Computed values

La2O6SnSr (R3) was studied in HSE06+BSE (remark: doubtful), where its binding energy of the lowest direct exciton equals 0.517 eV, its energy of the lowest bright exciton equals 4.937 eV and its refractive index at 589 nm with excitons equals 2.067. Ga2SrTe4 (Cccm) was studied in PET-OMat-S (machine-learned potential) (remark: without LO-TO splitting), where its top optical phonon equals 225 cm⁻¹. Within PET-OMat-S (machine-learned potential), Au7V (Fm-3m) (remark: without LO-TO splitting) is found to have a top optical phonon of 159 cm⁻¹. Within PBEsol, BeMg2Te5Zn2 (R3m) (+2.4% uniaxial strain along [1-100]) is found to have a lattice constant c of 53.42 Å, a density of 4.727 g/cm³, a mean distance to the nearest neighbour of 2.613 Å, a shortest distance from Te to its first shell of neighbours of 2.422 Å, a longest distance from Te to its first shell of neighbours of 2.784 Å and a mean transverse strain of -0.670 %. Within r²SCAN, AsCaMg2N (P4/mmm) is found to have a volume of 17.1 Å³ per atom. Within PBEsol, L10 RhV (on the lattice of VPt) is found to have a density of states within about 0.2 eV of the Fermi level of 1.211 states/eV per atom, a mean Fermi velocity of 4.334 10⁵ m/s and a largest spin moment on one atom of 0.000 μB. MoZn3 (P4/mmm) was studied in HSEsol+SOC, where its density of states within about 0.2 eV of the Fermi level equals 0.389 states/eV per atom and its mean Fermi velocity equals 5.875 10⁵ m/s. Within HSE06, Hf2Pt9Ti (P-3m1) (-2.25% biaxial strain in the (0001) plane, other dimensions held) is found to have a density of states within about 0.4 eV of the Fermi level of 0.262 states/eV per atom, an energy relative to the unstrained cell of 32.55 meV/atom and a mean in-plane stress, positive in tension of -15.82 GPa. Co6Ga3NbTa2 (Immm) was studied in PBEsol, where its volume equals 12.7 Å³ per atom. Al2AsIn4Sb5 (P3m1) (+2% biaxial strain in the (0001) plane, other dimensions held) was studied in r²SCAN+D3(BJ), where its energy relative to the unstrained cell equals 9.264 meV/atom and its mean in-plane stress, positive in tension equals 2.236 GPa. Sc3Rh3Ge2Si (P-62m) was studied in PBEsol, where its volume equals 15.7 Å³ per atom. Al2Cd2O5 (Ima2) was studied in PBEsol, where its volume equals 11.1 Å³ per atom. α-Ti (P63/mmc) (+0.5% biaxial strain in the (10-10) plane) was studied in PET-OMAD-S (machine-learned potential), where its energy relative to the unstrained cell equals 0.391 meV/atom and its mean in-plane stress, positive in tension equals 0.846 GPa. YAlPAs (Cc) was studied in PET-OMat-S (machine-learned potential), where its volume equals 22.5 Å³ per atom. Within r²SCAN, CuRbS (Cmcm) is found to have a calculated smallest direct gap of 1.942 eV. Cd2F6Mg (P-31m) (on the lattice of MgZn2F6) was studied in r²SCAN, where its lowest optical phonon at the zone centre (negative if imaginary) equals -99.50 cm⁻¹, its mean electronic relative permittivity equals 2.408, its long-wavelength refractive index (mean over directions) equals 1.552 and its birefringence (extraordinary less ordinary index) equals -0.034. Within rev-vdW-DF2, FeCo2Rh (I-4m2) (at 4 GPa) is found to have a density of states within about 0.2 eV of the Fermi level of 1.642 states/eV per atom, a mean Fermi velocity of 2.238 10⁵ m/s, a spin polarisation near the Fermi level of 5.98 % and a largest spin moment on one atom of 2.380 μB. Within BLYP, PRuSe (P21/c) (+1.5% biaxial strain in the (001) plane) is found to have an energy relative to the unstrained cell of 7.580 meV/atom and a mean in-plane stress, positive in tension of 4.301 GPa. Within r²SCAN+SOC, In5P4Sb (Cm) (remark: doubtful: it includes the strain energy of another functional's geometry) is found to have an energy of formation of -0.33 eV per atom. Within HSE06, MgGa2PbN4 (I-42m) is found to have a calculated band gap of 1.59 eV. Rb3AgI2 (Immm) was studied in PBEsol, where its calculated band gap equals 2.15 eV. Within LDA (VWN)+SOC, MgY2Zn (Fm-3m) is found to have a density of states within about 0.2 eV of the Fermi level of 1.115 states/eV per atom and a mean Fermi velocity of 2.461 10⁵ m/s. Within r²SCAN+SOC, Rb2CuBi (Cmcm) is found to have a volume of 38.0 Å³ per atom. Within AM05, PdNi2Cd3 (P4/mmm) (remark: doubtful: it relaxed to a cell whose proportions differ from the given one's by over 8%) is found to have a density of states within about 0.4 eV of the Fermi level of 0.480 states/eV per atom. HgMg3Te4 (P-43m) (+3% uniaxial strain along [001]) was studied in r²SCAN, where its calculated band gap equals 1.49 eV. AsMgPSn (I212121) was studied in PET-OMAD-S (machine-learned potential), where its energy of formation equals -0.28 eV per atom. Within HSE06, Al4N3P (P3m1) (at 6 GPa) is found to have a volume of 12.0 Å³ per atom. BaCaIr2Ge6 (Amm2) (at 6 GPa) was studied in SG4, where its volume equals 18.9 Å³ per atom. Within PET-OMat-S+D3(BJ) (machine-learned potential), Sb4Se3 (R-3m) (at 2 GPa) is found to have a volume of 26.1 Å³ per atom. Ge6IrPtSr2 (Amm2) was studied in HSE06, where its energy of formation equals -0.63 eV per atom. Ga2Ru (P4/mmm) was studied in r²SCAN+D3(BJ), where its energy of formation equals -0.34 eV per atom. As measured, Ga2Ru (Fddd) has a formation enthalpy of -123 kJ/mol (give or take 0.017, by direct synthesis calorimetry). In3O6Sc (R-3) was studied in PBEsol, where its static permittivity equals 14.6.